DFT results

When Ga substituting for Sn in Ca2SnO4 [Imma] (1 in 4) is calculated with PBEsol (remark: doubtful: the moment doesn't fit the electron count, so bands are partly filled on this k-mesh), the calculated widest gap in the density of states around E$_{F}$ is 2.260 eV and the calculated electronic gap between occupied and empty levels is 0.000 eV. As measured, undoped Ca2SnO4 (Pbam) has a band gap of 5.05 eV.

We ran PET-OMat-S (machine-learned potential) on the V$_{\mathrm{Pd}}^{0}$ defect (site 3 of 5) in Pd$_{12}$Ag$_{3}$Cu [No. 123] (32-atom cell, from the pure elements) and found that its formation energy E$_{f}$ is 1.15 eV.

We ran HSE06 on the N$_{\mathrm{i}}^{0}$ defect in Mo$_{4}$Pt$_{3}$Ag [No. 35] (32-atom cell, from the pure elements) (remark: doubtful: it includes the strain energy of another functional's geometry) and found that its formation energy E$_{f}$ is 0.03 eV.

When the NbRu$_{3}$(1 0 0) surface [No. 139] (7.7 Å film) is calculated with optB88-vdW (remark: doubtful: it includes the strain energy of another functional's geometry), the surface energy is 2.85 J m⁻².

We ran SevenNet-0 (machine-learned potential) on a neutral F interstitial in Cs2Ga3 [Fmmm] (30-atom cell, Cs-rich) and found that its formation energy E$_{f}$ is -4.18 eV.

We ran PBEsol on In$_{2}$AlNP$_{2}$ [No. 44] and found that its B$_{0}$ is 91 GPa.

When the NbW$_{2}$Mo(0 1 0) surface [No. 71] (9.0 Å film) is calculated with PBEsol, the electronic density of states near the Fermi level (within about 0.2 eV) is 0.699 states/eV per atom.

We ran EV93 on a nanosheet of Mg$_{2}$VI$_{6}$ [No. 12] (1 layer) and found that its ionization energy is 4.56 eV.

When the (001) surface of YFeF6 [Fm-3m] (8.2 Å film) is calculated with HISS, the electron affinity (EA) is 4.91 eV.

We ran PBEsol on the Au$_{\mathrm{Ru}}^{0}$ defect in ZrRuAu$_{2}$ [No. 123] (32-atom cell) (remark: doubtful) and found that its electronic density of states near the Fermi level (within about 0.4 eV) is 0.576 states/eV per atom.

When a neutral N interstitial in CrNi14Cu [P4/mmm] (32-atom cell) is calculated with HSE06 (remark: doubtful: the cells may be in different spin or electronic states, so their differences needn't come from the stated change), the cell spin magnetic moment is 28.87 μ_B and the maximum local spin moment is 3.223 μ_B.

We ran HSE06 on La$_{4}$Ti$_{3}$O$_{12}$ [No. 148] and found that its calculated widest gap in the density of states around E$_{F}$ is 4.580 eV and its calculated electronic gap between occupied and empty levels is 4.580 eV. In experiments on it, the band gap is 3.95 eV (powder, diffuse reflectance onset).